tetragonal CoFeAl4 in #123 | GGA-PBEsol | elastic stiffness c13: 113.8 GPa | elastic stiffness c33: 217.7 GPa | elastic stiffness c44: 161.9 GPa | maximum zone-centre phonon frequency ω_max of the modelled cell: 470.2 cm-1 | largest atomic spin magnetic moment: 0.382 μB | Poisson's ratio (Voigt–Reuss–Hill average): 0.256
tetragonal YScN2 in #123, SL with (m, n) = (1, 1) | r²SCAN | hole effective mass m_h* harmonically averaged over directions: 0.364 m0 | G_Hill: 142.6 GPa | modulus of elasticity (Hill average): 340.9 GPa | Poisson's ratio (Voigt–Reuss–Hill average): 0.195 | polycrystalline longitudinal sound velocity: 8.589 km s⁻¹ | polycrystalline transverse sound velocity: 5.287 km s⁻¹
tetragonal LaPd2SbP in #129 | OFR2 (remark: doubtful: it includes the strain energy of another functional's geometry) | formation energy: -1.01 eV/atom
AlGaN2 in R3m, 2 + 2 superlattice | PET-MAD-S 1.6 (machine-learned potential) | bulk modulus B: 194 GPa
chalcopyrite CuBS2 | SevenNet-0+D3(BJ) (machine-learned potential) | formation energy: -0.46 eV/atom
isoferroplatinum (FePt3) | r²SCAN (remark: not the ground state) | atomic volume: 14.7 Å³ per atom [measured: volume = 14.42 Å³/atom (diffraction)]
Ti2Co4IrPt in P4/mmm, 1 + 1 superlattice | PET-OMat-S (machine-learned potential) | G_Hill: 121.7 GPa | modulus of elasticity (Hill average): 304.2 GPa | elastic stiffness c11: 318.8 GPa | elastic stiffness c12: 170.4 GPa | elastic stiffness c13: 137.7 GPa | elastic stiffness c33: 297.2 GPa
A15 Ti3Pt | HSE (remark: doubtful: it includes the strain energy of another functional's geometry) | formation energy: -0.69 eV/atom
tetragonal MnCu2Ag2ZnAl2 in #99, SL with (m, n) = (1, 1) | vdW-DF-cx | N(E) within ~0.4 eV of E_F: 0.363 states/eV per atom | electron spin polarization in an energy window around E_F: -23.15 % | largest atomic spin magnetic moment: 3.350 μB
Hf6SnGeN2 in Amm2, 1 + 1 superlattice | vdW-DF-C09 | N(E) within ~0.4 eV of E_F: 0.425 states/eV per atom
tetragonal Ir4Co3Ni3 in #123, SL with (m, n) = (1, 1) | PET-OMat-S (machine-learned potential) | bulk modulus B: 200 GPa
cadmium bromide (CdBr2), two-dimensional (2D) nanosheet | r2SCAN+D3(BJ) | electron affinity (EA): 3.63 eV
cubic Nb3Co in #223 | r2SCAN-L (remark: doubtful: it includes the strain energy of another functional's geometry) | formation energy: -0.03 eV/atom
tetragonal Ag2ScInS4 in #82, SL with (m, n) = (1, 1) | PET-MAD-S 1.6 (machine-learned potential) | formation energy: -0.95 eV/atom
orthorhombic Ti2Pd2SiGe in #31 | SevenNet-l3i5 (machine-learned potential) | formation energy: -0.79 eV/atom
Ga4P2SbAs in Pm, 2 + 2 superlattice | AM05 (remark: doubtful: the gap is so narrow that the bands may be inverted) | hole effective mass m_h* harmonically averaged over directions: 0.116 m0